Calculated properties

triclinic AlClI2 in P1, #1 | rVV10 | E_form -1.19 eV atom⁻¹
trigonal TiMoGeC3 in P3m1, #156, cell parameters taken from TiMoSiC3 | MS-B86bl | density of electronic states g(E) within roughly 0.4 eV on either side of the Fermi level 0.160 states/eV per atom
zinc blende boron monophosphide | DFT-HSE06 | calculated bandgap 2.05 eV; vs measured: band gap 2.1 eV (indirect)
tetragonal dilithium oxide (Li2O) in P42/mnm, #136, ε_biax = -1.2% in the (110) plane | DFT-PBEsol | calculated minimum direct energy gap 3.412 eV
orthorhombic Ga4AlP4As in Imm2, #44, ε_biax = -1.6% in the (010) plane | DFT-r2SCAN | E_strain 6.352 meV/atom | mean in-plane stress σ_∥ (positive = tensile) -3.107 GPa
tetragonal CaAgZnSi2 in I-4m2, #119 | HISS | lowest ω_opt(Γ) (< 0 if imaginary) 96.40 1/cm
orthorhombic GaB3N2Sb2 in Imm2, #44 | rev-vdW-DF2 | E_form 0.45 eV atom⁻¹
orthorhombic MgSnAs2 in Pna21, #33, cell parameters taken from MgGeAs2 | DFT-HSE06 | calculated bandgap 1.79 eV
monoclinic W10AgAu in C2/m, #12 | DFT-r2SCAN | density of electronic states g(E) within roughly 0.4 eV on either side of the Fermi level 0.616 states/eV per atom | isotropic shear modulus μ (Hill approximation) 84.78 GPa | Hill-averaged Young's modulus 231.0 GPa | polycrystalline Poisson's ratio ν (Hill average) 0.362 | polycrystalline longitudinal sound velocity 4.622 km/s | transverse wave speed c_T in a polycrystalline solid 2.147 km/s
monoclinic Ca2CrSbO6 in C2/m, #12 | HISS | m_h* (harmonic average over directions) 2.148 m_0 | maximum site-projected spin moment 2.602 Bohr magnetons; vs measured: Ca2CrSbO6 (P21/c): ordered moment 2.564 μB (for Cr, 2 K, neutron powder diffraction)
YSc3In4 in I4/mmm | DFT-HSE06 (remark: without LO-TO splitting) | ω_max(Γ) 240 1/cm
orthorhombic Ti2VSn in Ama2, #40 | DFT-HSE06 | density of electronic states g(E) within roughly 0.2 eV on either side of the Fermi level 0.966 states/eV per atom
tetragonal Mg2Ir2P in P4/mbm, #127 | DFT-PBEsol | lowest ω_opt(Γ) (< 0 if imaginary) -191.7 1/cm
BC8 elemental silicon, pressure: 1.5 GPa | MS0 | calculated bandgap 0.00 eV; vs measured: Si (Ia-3) at ambient pressure: band gap 0.03 eV (far-infrared transmission)
trigonal GaB2P3 in P3m1, #156 | SevenNet-0 (machine-learned potential) | K_0 119 GPa
orthorhombic AlB4P4Sb in Imm2, #44 | DFT-PBEsol | calculated bandgap 0.00 eV